| compound | space group | expt. | theory | result |
|---|---|---|---|---|
| C4H11NO4 | P2_1 | volume 7.71 Å³/atom (103 K, diffraction) | r²SCAN+rVV10 | cell volume per atom 7.4 A^3/atom |
| Y2Zn16Al | R3m | - | r²SCAN | volume-specific absorption cross-section σ_abs/V of a small sphere in H₂O (400–700 nm) 7.9 μm²/μm³; volume-specific absorption cross-section σ_abs/V of a small sphere in H₂O (700–1350 nm) 3.8 μm²/μm³ |
| MgNi4Sn6 | I-42m | - | r²SCAN | maximum ρλ over the transport axes 23.9 ×10⁻¹⁶ Ω m² |
| CaAu4Zn | Cmcm | - | r²SCAN | reflectance (λ = 450 nm) 64 %; reflectance (λ = 550 nm) 75 %; reflectance (λ = 633 nm) 78 %; reflectance (λ = 650 nm) 78 % |